Calculated properties

Formula; Space group; System; experiment; Theory; Remark; Result
hexagonal Ba2Rh2I; P63/mmc; -; -; r²SCAN; -; volume per atom 32.6 Å3/atom
tetragonal SrMgSbAs; P4/nmm; -; -; r²SCAN; -; "mass density 4.69 g/cc; formation energy ΔE_cp relative to the most competing phases 54 meV per atom; cohesive energy E_c 3.20 eV/atom; N(E_F) 0.16 per eV per atom"
rhombohedral NbSBr; R3m; -; -; r2SCAN+D4; -; mass density 5.40 g/cc
rhombohedral Hf2SnC; R-3m; -; -; r²SCAN; -; volume per atom 17.5 Å3/atom
MnS; P63/mmc; -; MnS (α, Fm-3m): ordered moment = 5 μB (for Mn, 4.2 K); r2SCAN+rVV10; -; "maximum atomic magnetic moment μ_max 4.25 Bohr magnetons; μ_0M 0.00 T; energy advantage of parallel spin alignment over the best alternative arrangement -173 meV per magnetic atom"
orthorhombic Pt3Ga2Al3Si; Imm2; -; -; r²SCAN; -; ΔE_f -0.80 eV/atom
hexagonal LaTc3Si2; P6/mmm; -; -; r²SCAN; the magnetic order is undecided; magnetic moment 0.33 μB/atom
orthorhombic Sc2Sn7; Immm; -; -; r²SCAN; -; "energy width of the hyperbolic regime 0.00 eV; CIELAB chroma 5; L* 87; CIE a* 0.00; b* value 5; lowest principal plasma energy 2.67 eV"
cubic AcPt3; Pm-3m; -; -; PBEsol; -; magnetic moment 0.00 μB/atom
hexagonal ThPtP; P-6m2; -; -; r2SCAN, for the best-conducting or the mean polarisation; -; "photon energy at which the imaginary part of the interband dielectric function reaches 1 (highest-conductivity polarization or polarization average) 0.93 eV; lowest plasmon energy for the electric field along the most conductive direction or averaged over directions 1.05 eV"
orthorhombic HgIBr; Cmc21; -; HgIBr (alloy, Cmc21): band gap = 2.7 eV (approximate absorption edge from UV-vis diffuse reflectance); HSE06; -; calculated smallest direct band-gap energy E_g,dir 3.12 eV
monoclinic CsKCd3O4; Cm; -; -; r2SCAN, for one domain at 0 K; -; magnitude of the longitudinal piezoelectric coefficient d_33 along c 3.5 pC/N
TlSe; I4/mcm; -; formation enthalpy = -14.57 kcal/mol (298 K); HSE06+D3; -; ΔE_f -0.34 eV/atom
rhombohedral Sr5Ag6Te2; R-3m; -; -; r2SCAN+rVV10; -; volume per atom 29.5 Å3/atom
ScRh4Be6; P-6m2; -; -; r²SCAN; -; "mass density 6.53 g/cc; formation energy ΔE_cp relative to the most competing phases 303 meV per atom; cohesive energy E_c 4.79 eV/atom; N(E_F) 0.36 per eV per atom"
hexagonal YCuO3; P63/mmc; -; -; r2SCAN+rVV10; -; "mass density 5.50 g/cc; formation energy ΔE_cp relative to the most competing phases 86 meV per atom; cohesive energy E_c 5.68 eV/atom; N(E_F) 0.15 per eV per atom"
tetragonal SrNiZnSi2; I-4m2; -; -; PBEsol; -; volume per atom 16.9 Å3/atom
orthorhombic HfTaB4; Immm; wavelength: 633, thickness: 10; -; PBEsol; -; "lowest principal plasma energy 6.75 eV; middle principal plasma frequency normalised by the highest 0.96; reflectance R at λ = 633 nm 60 %; −ε_1/ε_2 at 633 nm 0.44; L* 79; CIE a* 1"
CdSiSe3; I-42d; -; -; r2SCAN with independent particles and HSE06's gap, where absorption reaches 1 per μm; by direct transitions alone, 0.24 eV above the indirect gap; photon energy at which the absorption coefficient reaches 1 μm⁻¹ 2.92 eV
orthorhombic KBi; Imma; -; -; vdW-DF-cx; -; "mass density 6.05 g/cc; formation energy ΔE_cp relative to the most competing phases 12 meV per atom; N(E_F) 0.27 per eV per atom"
rhombohedral Li6SrSi4; R-3c; -; -; r²SCAN; -; magnetic moment 0.00 μB/atom
orthorhombic BaCd2; Imma; -; -; PBEsol with the coupling to phonons; -; electronic specific heat coefficient γ 4.80 mJ/(mol K²)
wurtzite MgS; P63mc; -; -; PBEsol, for one domain at 0 K; -; magnitude of the longitudinal piezoelectric coefficient d_33 along c 17.6 pC/N
monoclinic LaBiTa2O8; C2; -; -; r2SCAN+rVV10; -; ΔE_f -2.98 eV/atom